DFT results

formula  space group  case  theory  result  lab value
Te  Pm-3m  (001) surface, 9.5 Å film  HSE12s+SOC  theoretical band-gap energy 0.00 eV  bulk Te (P3221): band gap = 0.33 eV
triclinic AgMnInTe3  P1  -  r²SCAN  unit cell dimension a 4.540 Å; b 6.445 Å; c-axis lattice parameter 7.856 Å  -
KAgSe  P4/nmm  (100) surface, 17.8 Å film  HSE  theoretical band-gap energy 1.34 eV  -
SrGe2Br6  C2/m  -  r²SCAN+rVV10  cell volume per atom 31.8 Å3/atom  -